Task: estimate the HSE06 result for hexagonal In2GaAlO6 [P-6m2] (external pressure of 5 GPa).
Answer: calculated band-gap energy 3.7 eV

Q: What does HSEsol give for trigonal LiRhSe2 [P-3m1]?
A: The calculated band-gap energy is 1.3 eV.

Task: estimate the evGW0@PBEsol result for monoclinic NaTlZnS2 [C2/m].
Answer: calculated band-gap energy 2.2 eV

Task: estimate the evGW0@PBEsol result for MgCdZnTe3 [R3m].
Answer: calculated band-gap energy 2.1 eV

Q: What does r2SCAN give for tetragonal CsLiHgTe2 [I-4m2]?
A: The calculated band-gap energy is 1.1 eV.

Q: What does r2SCAN0 give for Nb3VS10 [Pm]?
A: The calculated band-gap energy is 1.7 eV.

Task: estimate the PBEsol result for rhombohedral Hf2V3Pt [R-3m].
Answer: calculated band-gap energy 0.0 eV

Q: What does HSE12 give for Sr2PbSnO6 [P21/c] (at 8 GPa)?
A: The calculated band-gap energy is 3.2 eV.

Task: estimate the HSE06 result for monoclinic Cu2Ga2Se3S [C2] (external pressure of 3 GPa).
Answer: calculated band-gap energy 1.7 eV
In experiments on CuGaS0.5Se1.5 (alloy, I-42d) at ambient pressure, the band gap is 1.87 eV (experimental value quoted from Samanta).

Q: What does r2SCAN0 give for monoclinic YScIn2N4 [P2/m] ((001)-plane biaxial strain: +2.4%)?
A: The calculated band-gap energy is 3.5 eV.

Task: estimate the r2SCANh result for hexagonal ScInS2 [P6_3/mmc] ((0001)-plane biaxial strain: -4.5%).
Answer: calculated band-gap energy 1.1 eV

Task: estimate the M08-HX result for trigonal Ca2MgS3 [P-3m1].
Answer: calculated band-gap energy 5.7 eV

Task: estimate the r2SCAN+SOC result for monoclinic BaSrPtI [P2_1/m].
Answer: calculated band-gap energy 0.0 eV

Task: estimate the MGGAC result for BaTiO3 [Amm2] (+2.25% shear strain between [001] and [010]).
Answer: calculated band-gap energy 2.8 eV
Experiment gives unstrained BaTiO3 (tetragonal, P4mm) a band gap of 3.2 eV.

Task: estimate the rVV10 result for monoclinic Hf4S5Te3 [Pm].
Answer: calculated band-gap energy 0.0 eV

Q: What does r2SCAN give for orthorhombic LaAg [Cmcm]?
A: The calculated band-gap energy is 0.0 eV.
Measurements on LaAg (Pm-3m) find a band gap of 0 eV (a metal, no gap).

Task: estimate the HSE06 result for rhombohedral MgPb3SnS5 [R3m].
Answer: calculated band-gap energy 0.5 eV

Q: What does HISS give for tetragonal Pd5AgSe [P4/mmm]?
A: The calculated band-gap energy is 0.0 eV.

Q: What does HSE06 give for HfRu2In [Immm]?
A: The calculated band-gap energy is 0.0 eV.

Q: What does vdW-DF3-opt1 give for tetragonal SrGaAlS4 [P4/nbm]?
A: The calculated band-gap energy is 2.4 eV.

Task: estimate the HSE06 result for trigonal CsSbTeO6 [P312].
Answer: calculated band-gap energy 4.5 eV

Task: estimate the B3LYP result for Hg2MgZn3S6 [Cm] (+2.25% shear strain between [001] and [010]).
Answer: calculated band-gap energy 2.1 eV

Q: What does MVS give for tetragonal BeCN2 [I-42d] (external pressure of 6 GPa)?
A: The calculated band-gap energy is 5.0 eV.

Task: estimate the rev-vdW-DF2 result for 1T-HfTe2 [P-3m1] (at 1 GPa).
Answer: calculated band-gap energy 0.0 eV

Q: What does HISS give for tetragonal Ba2SrNa [P4mm] (in the Ba2SrCa lattice)?
A: The calculated band-gap energy is 0.0 eV.

Task: estimate the HLE17 result for trigonal LaCoPoO6 [P312] ((0001)-plane biaxial strain: +1.5%).
Answer: calculated band-gap energy 1.2 eV

Task: estimate the PBEsol result for hexagonal Co2Si [P-62m] (in the Pd2Si lattice).
Answer: calculated band-gap energy 0.0 eV
When unstrained Co2Si (Pnma) is measured, the band gap is 0 eV (metallic, no gap).

Q: What does HSE06@PBE give for rhombohedral Li2TaNbO6 [R3]?
A: The calculated band-gap energy is 5.5 eV.

Q: What does HSE06 give for cubic Sc3Zr [Pm-3m]?
A: The calculated band-gap energy is 0.0 eV.

Q: What does DD-r2SCANH give for Mg2CdSe3 [Cc]?
A: The calculated band-gap energy is 3.5 eV.

Task: estimate the HSE06 result for monoclinic Na2ZrSe3 [C2/m].
Answer: calculated band-gap energy 2.2 eV

Task: estimate the DD-r2SCANH result for rhombohedral CsAsTe2 [R3m].
Answer: calculated band-gap energy 1.2 eV